DFT results

compound & space group & system & functional & remark & result & experimental value \\
\hline
DyAgSn intermetallic & P6$_{3}$mc & - & DFT (r2SCAN) & - & E$_{form}$ -0.67 eV atom⁻¹ & - \\
Na$_{2}$TlBi intermetallic & Pmmn & - & r2SCAN+rVV10 & - & D$_{calc}$ 6.93 g/cc; ΔE vs. competing phases -28 meV per atom; cohesion energy 2.16 eV atom⁻¹ & - \\
barium niobium oxide BaNb$_{4}$O$_{6}$ & P4/mmm & (100)-oriented surface & DFT (r2SCAN) & - & E$_{surf}$ 1.42 J m⁻² & - \\
Gd2Be2GeO7 & P-421m & - & DFT (r2SCAN) & the magnetic order is undecided & magnetic moment 0.00 Bohr magnetons per atom & - \\
MnP$_{2}$O$_{7}$ & P6$_{3}$/m & - & r2SCAN+U & - & D$_{calc}$ 3.10 g/cc; ΔE vs. competing phases 9 meV per atom & - \\
strontium lanthanum iron oxide SrLaFeO$_{4}$ & I4mm & - & r2SCAN+U & - & shear modulus 77 GPa; Young's modulus E 198 GPa & - \\
Sc$_{4}$AuCd$_{3}$ intermetallic & P4/mmm & (104)-oriented surface & DFT (r2SCAN) & - & work function φ 3.89 eV & - \\
cobalt aluminum silicide Co$_{6}$Al$_{5}$Si & Cmmm & - & DFT (r2SCAN) & - & magnetic moment 0.00 Bohr magnetons per atom & - \\
calcium iron rhodium oxide Ca$_{2}$FeRhO$_{6}$ & P2$_{1}$/c & - & r2SCAN+U & - & shear modulus 81 GPa; Young's modulus E 209 GPa & - \\
BaFe2P2 & I4/mmm & - & DFT (r2SCAN) & - & D$_{calc}$ 5.35 g/cc; ΔE vs. competing phases -122 meV per atom; cohesion energy 4.44 eV atom⁻¹; DOS at the Fermi level 0.13 per eV per atom & - \\
calcium tin selenide CaSnSe$_{2}$ & R$\bar{3}$m & (10$\bar{1}$1)-oriented surface & r2SCAN+rVV10 & - & E$_{surf}$ 0.50 J m⁻² & - \\
Dy3Fe6Ge5 & Immm & - & r2SCAN+DMFT at 600 K with a fixed double counting & 4f levels left out & share of the density of states projected onto magnetic ions at the poorer gap edge in dynamical mean-field theory (0 if there is no gap or a wide band sets it) 0.00 % & - \\
scandium zinc sulfide Sc$_{4}$ZnS$_{2}$ & Cmcm & - & DFT (r2SCAN) & - & shear modulus 45 GPa; Young's modulus E 116 GPa & - \\
rock-salt MgO & - & - & r2SCANh & - & volume per atom 9.2 Å3/atom & volume = 9.31 Å³/atom (296 K, diffraction) \\
C14 Laves phase ScTc$_{2}$ (21$\bar{3}$0) surface & P6$_{3}$/mmc & - & DFT (r2SCAN) & - & E$_{surf}$ 2.39 J m⁻² & - \\
B1 SrS & - & - & r2SCAN+rVV10 & - & D$_{calc}$ 3.65 g/cc; ΔE vs. competing phases -387 meV per atom; cohesion energy 5.00 eV atom⁻¹ & density = 3.643 g/cm³, cohesive energy = 212 kcal/mol, or 4.6 eV per atom (0 K) \\